DFT results

When a (100)-oriented surface of Ta₂SnSe₄ (#44) (thickness t = 3.4 Å) is calculated with DFT-PBEsol, the E_vac − EF is 4.54 eV.

When Bi substituting for S (Bi_S) (next to 1 Ag, 2 Y and 1 Zr) in YAgZrS₄ (#74) (1-in-16 replacement) is calculated with DFT (LDA) (remark: doubtful: it includes the strain energy of another functional's geometry), the substitution energy is 3.85 eV.

When Sb substituting for Ge in Zr5Ge3 (P63/mcm) (1 in 12) is calculated with optB88-vdW, the DOS near EF (about ±0.4 eV) is 0.574 states/eV per atom.

When a (110)-oriented surface of FeRhCoGa (#216) (thickness t = 8.2 Å) is calculated with DFT (r2SCAN), the E_vac − EF is 4.70 eV.

When a neutral missing In atom (v_In) (site 4 of 4) in In₄Al₃P₇ (#160) (42-atom cell, μi = μi(pure element)) is calculated with r2SCAN+D4, the formation enthalpy is 4.38 eV.

We ran DFT-PBEsol on neutral O in an interstitial position (Oᵢ) in Sc₄H₁₁F (#8) (supercell of 32 atoms) and found that its DOS near EF (about ±0.4 eV) is 0.043 states/eV per atom.

When a (100)-oriented surface of RbNaO (#129) (thickness t = 6.1 Å) is calculated with BLYP+D3(BJ), the ionization potential is 1.85 eV.

We ran r2SCAN+rVV10 on a neutral B-on-Ni antisite in ScIr2NiB (P4/mmm) (30-atom cell, from the pure elements) (remark: doubtful: it includes the strain energy of another functional's geometry) and found that its formation enthalpy is 0.27 eV.

When La₂PdPtGe₂N₂ (#115) is calculated with TM (remark: doubtful: it includes the strain energy of another functional's geometry), the ΔH_mix relative to LaPdGeN (P4/nmm) and LaPtGeN (P4/nmm) is -3.642 meV per atom.

When CsVCl₆ (#216) is calculated with BEEF-vdW (remark: doubtful: it includes the strain energy of another functional's geometry), the E_form is -1.39 eV per atom.

When AlFeNi2C (P4/mmm) is calculated with SevenNet-l3i5 (machine-learned potential), the V/N is 10.7 Å³ per atom.

We ran DFT-PBEsol on a (10-10)-oriented surface of Ti₆CoSe₂ (#189) (thickness t = 5.9 Å) and found that its DOS near EF (about ±0.2 eV) is 1.391 states/eV per atom.

When the (110) surface of In2AsSb (I-42d) (8.9 Å film) is calculated with DFT (LDA), the ionization potential is 4.92 eV.

We ran hybrid DFT (HSE06) on a (110)-oriented surface of BaAs₂Te₂Se₆ (#2) (thickness t = 8.6 Å) and found that its electron affinity is 3.55 eV.

When Nb2MoVS8 (P-6m2) is calculated with r2SCAN+D3(BJ), the unit-cell edge length a is 3.257 Å and the cell length c is 24.38 Å.

When Zr₂MoSi₂ (#127) is calculated with hybrid DFT (HSE06), the DOS near EF (about ±0.4 eV) is 0.285 states/eV per atom, the elastic stiffness constant C11 is 128.5 GPa, the elastic stiffness constant C12 is 323.9 GPa, the elastic stiffness constant C13 is 109.3 GPa, the elastic stiffness constant C33 is 271.4 GPa and the elastic stiffness constant C44 is 145.8 GPa.

We ran hybrid DFT (HSE06) on D022 NbAl₃ and found that its computed E_gap is 0.00 eV. In the lab, NbAl3 (phase not stated) shows a band gap of 0 eV (metallic, no gap).

When CsPb₂F₅ (#139) is calculated with SevenNet-l3i5 (machine-learned potential), the softest optical mode frequency at q = 0 (negative if unstable) is 42.20 1/cm.

When Li₂FeBr₄ (#65) is calculated with optPBE-vdW, the largest atomic spin magnetic moment is 3.466 μB.

We ran LDA+U on Cu₃Mo₂O₉ (#2) and found that its largest atomic spin magnetic moment is 0.636 μB. In experiments on Cu3Mo2O9 (monoclinic P2_1/m, P21/m), the ordered moment is 0.57 μB (for Cu, 1.6 K, neutron powder diffraction).

When Sc₂Si₂O₇ (#14) is calculated with HSE06+BSE, the binding energy Eb of the lowest-energy direct exciton is 1.224 eV, the energy of the lowest optically active exciton is 5.616 eV and the n_BSE(589 nm) is 1.879. As measured, Sc2Si2O7 (thortveitite, C2/m) has a refractive index of 1.809 (single crystal, at 589 nm, greatest principal value).

When a neutral missing Sb atom (v_Sb) (5-fold site) in a sheet of BiSb₂GaSe₆ (supercell of 20 atoms) is calculated with DFT-PBEsol (remark: doubtful), the ionization potential is 5.39 eV.

When a (100)-oriented surface of VPt₄ (#87) (thickness t = 9.2 Å) is calculated with hybrid DFT (HSE06), the E_vac − EF is 5.06 eV.

We ran DFT (r2SCAN) on IrBiTe (P213) and found that its E_form is -0.28 eV per atom.

We ran DFT (r2SCAN) on Ni substituting for Cr in TaNb2CrN2 (P4/nmm) (1 in 8) and found that its substitution energy is 0.96 eV.

When a (001)-oriented surface of BaCuBSe₃ (#12) (thickness t = 21.2 Å) is calculated with DFT-PBEsol, the ionization potential is 4.33 eV.

When Ir2O2F3 (C2/c) is calculated with DFT (LDA), the DOS near EF (about ±0.4 eV) is 0.417 states/eV per atom.

We ran DFT (r2SCAN) on a neutral missing Ti atom (v_Ti) in TiCoAl₄ (#38) (supercell of 36 atoms) and found that its DOS near EF (about ±0.4 eV) is 0.500 states/eV per atom.

We ran DFT (r2SCAN) on S substituting for P (S_P) in Na₃Sr₃P₂Sb (#157) (1-in-6 replacement) and found that its unit-cell edge length a is 7.777 Å, its cell length c is 4.684 Å, its mean distance between the dopant and its 9 nearest neighbours is 3.216 Å and its atomic volume change ΔΩ/Ω0 is -0.265 %.

When CeAgGe (#186) is calculated with DFT (r2SCAN), the magnetic moment per atom is 0.34 μ_B/atom.

When a (100)-oriented surface of WCo₂Ni (#119) (thickness t = 3.5 Å) is calculated with DFT-PBEsol, the DOS near EF (about ±0.2 eV) is 1.290 states/eV per atom and the degree of spin polarisation around EF is -25.64 %.

We ran hybrid DFT (HSE06) on a film, in (10-10) orientation, of CoPd (thickness ≈ 9 Å, indexed as {211} in the underlying cubic cell, Cu substituted for the outermost Pd) and found that its computed E_gap is 0.00 eV.